DFT results

Crystal & Space group & System & experimental value & Theory & Calculated energy band gap [eV] \\
\hline
ZB InP & - & - & band gap 1.35 eV (300 K) & r2SCAN0 & 2.66 \\
InAlO$_3$ & Cc, No. 9 & (010) slab, film thickness 12.1 Å & - & HSE06 & 3.72 \\
NbSb$_2$ & C2/m, No. 12 & (010) slab, film thickness 7.2 Å & - & RPBE & 0.00 \\
BPS$_4$ & I$\bar{4}$, No. 82 & - & BPS4 (alloy, Ibam): band gap 3.3 eV (UV-vis-NIR spectroscopy) & revTPSS & 2.65 \\
C40 VSi$_2$ & - & (0001) slab, film thickness 8.4 Å & bulk VSi2 (P6222): band gap 0 eV (a metal, no gap) & PBEsol & 0.00 \\
BaSrTi2O6 & Fm-3m & - & Ba0.5Sr0.5TiO3 (alloy, Pm-3m): optical gap 3.2 eV (film, spin-coated at 8000 rpm on Si, annealed at 850 C, Tauc plot from reflectance) & HSE06 & 3.12 \\
SnSSe & P2/m, No. 10 & 2D form, 1 layer thick & SnSSe (alloy, P-3m1): band gap 1.59 eV (nanostructure, diffuse reflectance) & PBE0 & 2.23 \\
LaYO$_3$ & P2$_1$/m, No. 11 & (010) slab, film thickness 7.5 Å & - & vdW-DF-C09 & 3.22 \\
In$_2$GaSe$_3$ & Cm, No. 8 & 2D form, 2L & - & HSE06@PBE & 1.65 \\
InCl & Cmcm, No. 63 & (001) slab, film thickness 15.8 Å & - & HSE06@PBE & 2.15 \\
hexagonal GaS & - & 2D form, 2L & GaS (2H hexagonal, P63/mmc): band gap 2.7 eV (few layers, 5 layers, spectroscopic imaging ellipsometry) & HSE06@PBE & 2.79 \\
SnSiO$_4$ & C222$_1$, No. 20 & (110) slab, film thickness 10.2 Å & - & LDA & 2.45 \\
NaS$_2$ & I$\bar{4}$2d, No. 122 & (110) slab, film thickness 3.4 Å & - & optB88-vdW & 2.22 \\
1T-TiSe$_2$ & - & 2D form, 1 layer thick & TiSe2 (single layer, (1x1) normal phase, P-3m1): band gap 0.1 eV (monolayer, film, 300 K, ARPES) & PBE & 0.00 \\
rocksalt HfN & - & (001) slab, film thickness 6.7 Å & bulk HfN (Fm-3m): band gap 0 eV (a metal, no gap) & BLYP & 0.00 \\
γ-TeO$_2$ & P2$_1$2$_1$2$_1$, No. 19 & (010) slab, film thickness 7.7 Å & bulk TeO2 (amorphous): optical gap 3.37 eV & HSE03 & 3.97 \\
MnAlGe & - & (001) film, about 12 Å thick, with In for the outermost Al & - & PBE & 0.00 \\
MgZn$_3$O$_4$ & R$\bar{3}$m, No. 166 & (11$\bar{2}$0) slab, film thickness 6.1 Å & Mg0.25Zn0.75O (alloy, wurtzite, P63mc): band gap 3.8 eV (film, 300 K, optical absorption) & r²SCAN & 0.93 \\
InGaAlAs$_3$ & Imm2, No. 44 & (010) slab, film thickness 4.1 Å & - & PBEsol & 1.34 \\
S & Cmmm, No. 65 & (001) slab, film thickness 10.3 Å & bulk S (Fddd): band gap 2.65 eV (298 K) & LDA & 0.00 \\
zinc-blende CdS & F-43m & (110) surface, 14.5 Å film & bulk CdS (zincblende, F-43m): band gap 2.4 eV (300 K, direct) & PBE & 1.41 \\
Mg$_3$ZnO$_4$ & C2/m, No. 12 & (010) slab, film thickness 6.0 Å & - & PBEsol & 1.51 \\
Bi$_2$S$_2$Se & P2/m, No. 10 & - & - & PBE+D3(BJ) & 0.29 \\
HfTiO$_4$ & P2/c, No. 13 & - & HfTiO4 (orthorhombic, Pbcn): optical gap 3.42 eV (film, as deposited, indirect allowed transition, XPS Hf:Ti 0.48:0.52, optical absorption) & HSE06 & 4.35 \\